DFT results

Formula, Symmetry, Case, Theory, Result, lab value
HfZrO, P3m1, "neutral Zr-on-Hf antisite, 27-atom cell", vdW-DF-cx, electronic DOS in a window of about ±0.4 eV centered on the Fermi energy 0.314 states/eV per atom, -
Cd2Zn5S7, R3m, "N_S (site 5 of 7), sublattice concentration 1/21", r2SCAN+D4, substitutional energy 3.81 eV, -
Al3Ga2N3As2, C2, -, MS-PBEl, mixing energy relative to Ga5N3As2 and Al5N3As2 in the C2 structure 35.08 meV/atom, -
Ca2Pt4Zn3Ga, P-4m2, "neutral Ca interstitial, 30-atom cell, from the pure elements", PBEsol, E_f 1.73 eV, -
Y2Pt4InGa, P-3m1, "(10-10) surface, 3.8 Å film", r2SCAN, specific surface energy 1.81 J m-2, -
Ti3MnPd4, P4/mmm, -, PET-OMat-S (machine-learned potential), min. optical phonon freq. at Γ (imag. as negative) 55.17 cm-1, -
Al2BP3, Imm2, "(100) surface, 3.6 Å thick", r2SCAN+D3(BJ), calculated Eg 2.23 eV, -
Ba4Ru3O10, Cmce, -, HSE06, maximum spin magnetic moment on a single atom 1.227 μB, "ordered moment 1 μB (for Ru, roughly, the largest, on the Ru at the trimers' ends)"